Computed values

Formula & Symmetry & System & measured & Method & Remark & Result \\
\hline
barium disilicide (BaSi$_{2}$) & P6/mmm & - & BaSi2 (Pnma): formation enthalpy -36.6 kcal/mol (298 K) & PBEsol & - & formation energy -0.40 eV/atom \\
ZnMgSiO$_{4}$ & Imma & $\mathrm{V_{Zn}}$[0], 28-atom cell, μ$_{i}$ = μ$_{i}$(pure element) & - & PBE+D3 & doubtful: it includes the strain energy of another functional's geometry & E$_{form}$ 5.38 eV \\
Li-Cd-Pd compound Li$_{2}$CdPd & Fm-3m & $\mathrm{Ga_{Pd}}$, on 1 of 8 sublattice sites & - & optB88-vdW & doubtful: it includes the strain energy of another functional's geometry & substitution energy 0.53 eV \\
ordered CdS$_{0.5}$Te$_{0.5}$ & R3m & $\mathrm{H_{i}}$[0], 28-atom host supercell & - & mBJ & - & computed largest spacing between adjacent energy levels near the Fermi level 1.236 eV; computed occupied-unoccupied gap 0.000 eV \\
beta-tin(IV) nitride(0001) surface & - & 3.4 Å thick layer & - & PBEsol & - & E$_{vac}$ − E$_{CBM}$ 4.90 eV \\
CuGaI3Br & Cm & - & - & LDA & doubtful: it includes the strain energy of another functional's geometry & energy of mixing ΔE$_{mix}$ (reference states: CuGaBr$_{4}$ and CuGaI$_{4}$, both in space group C2/m) 6.268 meV per atom \\
titanium iridium oxide (TiIrO$_{4}$) & Cmmm & $\mathrm{H_{i}}$[0], 24-atom host supercell & - & LDA & - & electronic density of states near the Fermi level (within about 0.4 eV) 0.317 states/eV per atom \\
sodium nickel gallium fluoride (Na$_{2}$NiGaF$_{7}$) & Imma & - & - & optB88-vdW & not the ground state; doubtful: it includes the strain energy of another functional's geometry & formation energy -2.65 eV/atom \\
TiSiC2 & R3m & - & - & PBE & - & formation energy -0.10 eV/atom \\
ZrGeTe$_{4}$(110) surface & Cmc2$_{1}$ & 7.7 Å thick layer & - & r2SCAN & doubtful: it includes the strain energy of another functional's geometry & γ$_{surf}$ 0.57 J/m² \\
CsCdBr3 & P63/mmc & (10-10) surface, 6.6 Å film & - & HSE06@PBE & - & ionisation energy 6.51 eV \\
CuNbO3 & C2/m & (100) surface, 5.1 Å film & bulk CuNbO3 (phase not stated): band gap 2.0 eV (approximate) & HSE06 & - & computed energy band gap 3.10 eV \\
In5P4As & R3m & - & - & SevenNet-l3i5 (machine-learned potential) & - & stiffness matrix element C44 29.55 GPa \\
ordered Sc$_{0.5}$Ga$_{0.25}$Al$_{0.25}$N & Cm & - & - & PBE & - & volume per atom 10.4 Å3/atom \\
ordered In$_{1.5}$Ga$_{0.5}$O$_{3}$ & R3 & $\mathrm{V_{In}}$[0] (site 2 of 3), 40-atom host supercell & - & PBEsol & - & total spin moment per cell 2.999 μB; highest spin magnetic moment among all atomic sites 0.408 μB \\
ordered InTe$_{0.25}$S$_{0.75}$ & - & nanosheet & - & PBEsol & doubtful & ionisation energy 5.60 eV \\
rock salt indium(III) phosphide & Fm-3m & $\mathrm{Cd_{In}}$, on 1 of 16 sublattice sites & - & PBE & doubtful & electronic density of states near the Fermi level (within about 0.4 eV) 0.518 states/eV per atom \\
zinc blende gallium(III) arsenide & F-43m & $\mathrm{Si_{Ga}}$, on 1 of 16 sublattice sites & - & PBEsol & doubtful & substitution energy 1.35 eV \\
tetragonal cesium hydrogen difluoride & - & $\mathrm{K_{Cs}}$, on 1 of 8 sublattice sites & - & PET-OMAD-S (machine-learned potential) & - & substitution energy 0.12 eV \\
B2 RuSc & - & - & - & r2SCAN & - & electronic density of states near the Fermi level (within about 0.4 eV) 0.778 states/eV per atom \\
ordered CdS$_{0.6}$Se$_{0.4}$ & R3m & $\mathrm{Sb_{Se}}$ (site 1 of 2), with 16.7% antimony & - & MS2 & doubtful: the moment doesn't fit the electron count, so bands are partly filled on this k-mesh & total spin moment per cell 0.750 μB; highest spin magnetic moment among all atomic sites 0.167 μB \\
ordered Sn$_{0.5}$Ge$_{0.5}$(0001) surface & R-3m & 14.4 Å thick hydrogen-passivated film & - & PBE & - & electron work function 4.55 eV \\
ordered In$_{0.5}$Al$_{1.5}$NP & Pm & - & - & PBE & - & volume per atom 16.6 Å3/atom \\
SnO & Pmn21 & Cl substituting for O, 1 in 16 & - & r²SCAN+D3(BJ) & - & highest spin magnetic moment among all atomic sites 0.055 μB \\
6H-CdI2 & P-3m1 & sheet, 2 layers & CdI2 (P63mc): smallest direct gap 3.8 eV (at an unstated temperature, by optical reflectivity, on a single crystal) & HSE06 & - & computed direct gap E$_{g}$,dir 3.507 eV \\
Zr$_{3}$HfC$_{3}$N & Amm2 & - & - & PET-MAD-S 1.6 (machine-learned potential) & - & formation energy -1.35 eV/atom \\
titanium niobium silicide (TiNbSi$_{4}$) & P2$_{1}$/m & - & - & PBEsol & - & electronic density of states near the Fermi level (within about 0.4 eV) 0.402 states/eV per atom \\
CaBaZr2O6 & Amm2 & - & - & PBEsol & - & volume per atom 14.1 Å3/atom \\
Mg2SiO4 & I41/amd & Al substituting for Si, 1 in 4 & - & PBEsol & - & total spin moment per cell 0.999 μB; highest spin magnetic moment among all atomic sites 0.120 μB \\
ordered AlP$_{0.5}$Sb$_{0.5}$(11-20) surface & P3m1 & 14.3 Å thick layer & - & PBEsol & - & E$_{vac}$ − E$_{CBM}$ 4.12 eV \\
RuRhAgAl & F-43m & Mn substituting for Ru, 1 in 8 & - & LAK & - & electronic density of states near the Fermi level (within about 0.4 eV) 0.804 states/eV per atom; spin polarization near E$_{F}$ -26.15 %; total spin moment per cell 10.56 μB; highest spin magnetic moment among all atomic sites 4.093 μB \\
strontium zinc antimonide (SrZn$_{2}$Sb$_{2}$) & P-3m1 & (11-20)-oriented surface, 9.0 Å thick layer & - & MACE-MPA-0 (machine-learned potential) & - & γ$_{surf}$ 0.47 J/m² \\